Calculated properties

According to PET-OMAD-S (machine-learned potential), ordered Ge$_{1.5}$Si$_{1.5}$N$_{4}$ [#174] (biaxial ε$_{∥}$ = -1.5%, (0001) plane) has a mean atomic volume of 11 A^3/atom.

At the DFT-PBEsol level, hexagonal disilver oxide [#164] (-1% uniaxial deformation along [11$\bar{2}$0]) shows a mean atomic volume of 14 A^3/atom. Experiment gives unstrained Ag2O (Pn-3m) a volume of 17.98 Å³/atom (diffraction).